formula; symmetry; experiment; method; formation energy [eV per atom]
yttrium orthoaluminate perovskite; -; formation enthalpy -1813.4 kJ/mol (perovskite, 298 K); PBE+D3; -3.41
CaTe₂O₅; P2₁/c; -; GGA-PBE; -1.63
MgIn2S4; Imma; -; rVV10; -0.88
hydrophilite (calcium chloride); -; formation enthalpy -795.8 kJ/mol; revTPSS; -2.48
fluorite calcium fluoride; -; formation enthalpy -1228 kJ/mol, or -4.2425 eV/atom (fluorite, 298.15 K); vdW-DF2; -4.30
cotunnite-type PbBr2; Pnma; formation enthalpy -278.7 kJ/mol (orthorhombic, 298 K); vdW-DF2; -1.01
FeB-type YNi; -; -; LDA; -0.45
pyrophanite (MnTiO3); R-3; formation enthalpy -1355.6 kJ/mol, or -2.81 eV/atom (298 K); PET-OMATPES (a learned potential that was trained on r2SCAN), at its own relaxed structure and not DFT's; -2.83
bismuth selenoiodide; Pnma; formation enthalpy -0.3538 eV/atom (powder, 298 K, EMF with an ionic-liquid electrolyte); LAK; -0.41
farringtonite magnesium phosphate; -; formation enthalpy -3780 kJ/mol (powder, 298 K, tabulated thermochemical value); r2SCAN+rVV10; -2.89
IrSn₂; Fm3̄m; -; r2SCAN+rVV10, corrected for spin-orbit coupling; -0.30
γ-silver tungstate; -; Ag2WO4 (phase not stated): formation enthalpy -221.2 kcal/mol, or -1.37 eV/atom (298 K); r2SCAN+D4; -1.41
Pb₇Bi₄Se₁₃; C2/m; -; r2SCAN+rVV10; -0.57
Ni2TaAl; Fm-3m; -; r2SCANh; -0.49
antimony tetroxide; Pna2₁; formation enthalpy -907.5 kJ/mol for Sb2O4 (cervantite, 298.15 K); GGA-PBE; -1.30
Th3P4-type Nd₃Te₄; -; -; B3LYP; -1.69
TlAsSe2; P21/c; -; GGA-PBE; -0.25
pyrite-type nickel diselenide; Pa3̄; formation enthalpy -26 kcal/mol (298 K); OFR2; -0.29
distorted-rutile niobium dioxide; I4₁/a; formation enthalpy -794 kJ/mol; revPBE; -2.37
sperrylite (platinum diarsenide); -; formation enthalpy -176 kJ/mol, or -0.607 eV per atom (give or take 0.051, at 298 K, from decomposition pressures by torsion effusion); revTPSS; -0.48
B2 ScAl; Pm3̄m; -; rVV10; -0.45
Cs₂In₂(Te₄O₁₀)(TeO₃)₂; P1̄; -; MS2; -1.34
chalcopyrite silver indium sulfide; I4̄2d; -; PBE0; -0.58
hexagonal rhenium diboride; -; -; GGA-PBE; -0.43